Formula, Symmetry, System, Theory, Average volume per atom [Å3/atom], expt.
Ba3B2As4, P212121, (010)-plane biaxial strain: -1%, SevenNet-l3i5+D3(BJ) (machine-learned potential), 30, -
ZrMoSi2, Pmm2, -, LDA, 16, -
ZrSi3O8, P3, uniaxial strain ∥ [0001]: +1.6%, r²SCAN, 19, -
Na2Au4CdS4, Ibam, -, vdW-DF-cx, 22, -
ordered Ba0.5Sr0.5O, R-3m, P2/m-ordered, PBEsol, 19, -
InGa3As3Sb, Cm, +1.5% uniaxial strain along [001], r²SCAN, 26, -
LuAlO3 (LuAP), P63/mmc, -, PBEsol, 11, -
GaSiGe2, P2, -, MACE-MPA-0 (machine-learned potential), 18, -
CsCl-type TlI, Pm-3m, -, r²SCAN, 38, volume = 36.99 Å³/atom (diffraction)
ordered Ca0.25Ba0.75O2, R-3, -, SevenNet-l3i5 (machine-learned potential), 18, -
Ti4TaNb2Al9, Pmmm, -, LDA, 16, -
Sn3SeTe2, P-3m1, (0001)-plane biaxial strain: +2.4%, r²SCAN, 31, -